Compound & Symmetry & Method & Atomic volume [Å^3/atom] & expt. \\
\hline
TlGaTe2 & I4/mcm & DFT (r2SCAN) & 32 & volume = 30.48 Å³/atom (diffraction) \\
FeB-type YPt & - & SCAN & 22 & - \\